First-principles data

Ga3B2P3Sb2 (R3m), +1% isotropic strain within the (0001) plane by PET-OMAD-S (machine-learned potential) -> E_strained − E_unstrained 1.882 meV per atom, average in-plane normal stress (+ tensile, − compressive) 1.563 GPa
KLi2P (R-3m) by PET-OMAD-S+D3(BJ) (machine-learned potential) (remark: without LO-TO splitting) -> ω_max(Γ) 471 cm^-1
Ta2NbVS8 (Pmm2) by PBEsol+DMFT -> largest local d moment surviving at long times in the paramagnet 0.908 μ_B, largest instantaneous d-shell moment m_inst 1.950 μ_B, quasiparticle mass renormalisation 1.471
Cd3HgSTe3 (Pm) by r²SCANh -> average volume per atom 32.4 A^3/atom
Na3Ba3P2Sb (P-62m) by HSE06 hybrid DFT (remark: doubtful: it includes the strain energy of another functional's geometry) -> E_f -0.91 eV/atom
HgPb2Cl4 (C2/m) by DFT (PBEsol) -> mh* (harmonic average over directions) 0.480 m_e, arithmetic mean of the Voigt and Reuss shear moduli 4.46 GPa, Hill-averaged Young's modulus 11.62 GPa, Voigt-Reuss-Hill Poisson ratio ν_VRH 0.303, aggregate compressional wave velocity VP 1.740 km/s
AgInSn2 (P4/mmm) by r2SCAN meta-GGA -> a-axis lattice constant 3.303 angstrom, cell parameter along the c axis 8.928 angstrom, density ρ 7.845 g/cm3, mean distance to the closest neighbouring atom 3.118 angstrom, min. Ag–1NN distance 3.056 angstrom, largest Ag–ligand distance in the first coordination shell 3.303 angstrom
β-CoAl, applied [001]–[110] shear of +3% by MEAM (force field) -> E_strained − E_unstrained 4.585 meV per atom, τ 4.203 GPa
InGa5Sb6 (P31m) by ωB97X -> calculated band gap 4.47 eV
ZnAl2Se4 (I-42m) by HSE06 hybrid DFT -> calculated lowest direct bandgap 3.094 eV; vs lab value: ZnAl2Se4 (I-4): band gap = 3.52 eV (13 K, optical energy gap)
Sr4As2ClBr (P2/m) by rev-vdW-DF2 -> calculated lowest direct bandgap 1.148 eV
AuAsO2 (P21/m), +1.6% (001) biaxial strain, out-of-plane dimension fixed by DD-RSH-CAM -> calculated lowest direct bandgap 3.371 eV